Computed values

## orthorhombic Ta2O5 [Cmmm, no. 65], (010) facet, thickness t = 13.0 Å
HSE06@PBE results
calculated smallest direct gap: 3.858 eV
experiment: bulk Ta2O5 (Amm2): band gap = 4.0 eV (powder, diffuse reflectance)

## villiaumite (NaF), (001) facet, thickness t = 7.0 Å
HSE06@PBE results
calculated smallest direct gap: 7.608 eV
experiment: bulk NaF (Fm-3m): optical gap = 10.6 eV (lowest absorption peak)

## monoclinic SrSnS2 [P21/c, no. 14], (010) facet, thickness t = 11.7 Å
r2SCAN meta-GGA results
calculated smallest direct gap: 2.076 eV

## rhombohedral Al2AsSb [R3m, no. 160]
LAK results
calculated smallest direct gap: 1.055 eV